DFT-PBEsol gives LaCuO3 (Pm-3m) a volume of 11 Å³/atom. In experiments on LaCuO3 (P4/mmm), the volume is 11.59 Å³/atom (diffraction).

GFN1-xTB (tight binding) gives GaIn6N7 (R3) (+2.4% [1-100] uniaxial strain) an energy relative to the unstrained cell of 2.702 meV/atom and a uniaxial stress, positive in tension of 2.198 GPa.